[HSE06] Cd3S4Zn in I-42m: computed least direct gap = 2.32 eV
[HSE06] AlInN2 in Pna21: computed least direct gap = 2.82 eV, density = 5.58 g/cm³, energy above competing phases = 53 meV/atom [expt.: Al0.5In0.5N (alloy, wurtzite, P63mc): optical gap 2.56 eV (film, sputtered on sapphire, degenerate n-type 10^20-10^21 cm-3, Burstein-Moss shifted)]
[HSE06] Al3GaP4 in P-43m: computed least direct gap = 2.31 eV
[HSE06] F3LiSn in R3m: computed least direct gap = 5.13 eV
[HSE06] cubic spinel CdIn2O4: computed least direct gap = 2.61 eV, computed band gap with spin-orbit coupling = 2.53 eV
[HSE06] AsCuGeS in Pmn21: computed least direct gap = 1.00 eV, density = 4.95 g/cm³, energy above competing phases = -28 meV/atom
[HSE06] Mg3O6W in P21/c: computed least direct gap = 4.78 eV, computed band gap with spin-orbit coupling = 4.69 eV, density = 5.75 g/cm³, energy above competing phases = 64 meV/atom
[HSE06] N6WZr3 in Iba2: computed least direct gap = 2.32 eV
[HSE06] joegoldsteinite (Cr2MnS4): computed least direct gap = 2.58 eV
[HSE06] AgGaO8S2 in C2/m: computed least direct gap = 5.25 eV, density = 3.89 g/cm³, energy above competing phases = -4 meV/atom
[r²SCANh] BaPd2S4 in P21/m: computed least direct gap = 1.92 eV, computed band gap with spin-orbit coupling = 1.68 eV, density = 5.07 g/cm³, energy above competing phases = -25 meV/atom
[HSE06] Br5Ca4P in C2/m: computed least direct gap = 2.97 eV
[HSE06] GeN3P in Cc: computed least direct gap = 5.31 eV
[HSE06] Ho2I2Sn in R-3m (remark: 4f levels left out): computed least direct gap = 0.84 eV, computed band gap with spin-orbit coupling = 0.13 eV
[r2SCAN] AlLiSe2 in I-42d: computed least direct gap = 3.54 eV [expt.: AlLiSe2 (Pna21): band gap 3.6 eV (powder, optical band gap)]
[HSE06] Al2S5SeZn3 in P1: computed least direct gap = 3.65 eV, computed band gap with spin-orbit coupling = 3.60 eV, density = 3.40 g/cm³, energy above competing phases = 43 meV/atom
[HSE06] Ca3P4Si2 in P21/c: computed least direct gap = 1.49 eV
[HSE06] MgS5Zn4 in I-4: computed least direct gap = 3.64 eV
[HSE06] Cd2SnO4 in Pbam: computed least direct gap = 2.09 eV
[HSE06] Hg3O8V2 in Cmce: computed least direct gap = 3.43 eV, density = 6.65 g/cm³, energy above competing phases = 1 meV/atom
[HSE06] Ca3(BO3)P in P63/mmc: computed least direct gap = 3.30 eV
[HSE06] Ga2SiTe in I-42d: computed least direct gap = 1.57 eV
[HSE06] AuO3Y in Pbcm: computed least direct gap = 3.77 eV, computed band gap with spin-orbit coupling = 3.74 eV
[HSE06] Mg2GaCr3S8 in R-3m: computed least direct gap = 2.38 eV
[HSE06+D3] InTe in P63/mmc: computed least direct gap = 1.08 eV, density = 5.93 g/cm³, energy above competing phases = -18 meV/atom [expt.: InTe (I4/mcm): density 6.29 g/cm³ (298 K); InTe (P63/mmc): band gap 2.1 eV (film, 1 layer, scanning tunnelling spectroscopy)]
[r²SCAN+rVV10] In4SSe3 in P63mc: computed least direct gap = 0.90 eV
[HSE06+D3] As2BeK4 in R-3m: computed least direct gap = 1.81 eV, density = 2.34 g/cm³, energy above competing phases = -17 meV/atom
[HSE06] cubic perovskite O3RbU: computed least direct gap = 3.75 eV
[r²SCANh] O8SnTi3 in Cmmm: computed least direct gap = 3.11 eV, computed band gap with spin-orbit coupling = 3.11 eV, density = 5.04 g/cm³, energy above competing phases = 36 meV/atom
[r²SCAN+U] O7SrV3 in Pmmn: computed least direct gap = 2.21 eV
[r²SCANh] CuNaSe2 in Pnnm: computed least direct gap = 1.57 eV, density = 4.49 g/cm³, energy above competing phases = 19 meV/atom
[HSE06] Bi4MgTe7 in P-3m1: computed least direct gap = 1.21 eV, density = 7.01 g/cm³, energy above competing phases = 11 meV/atom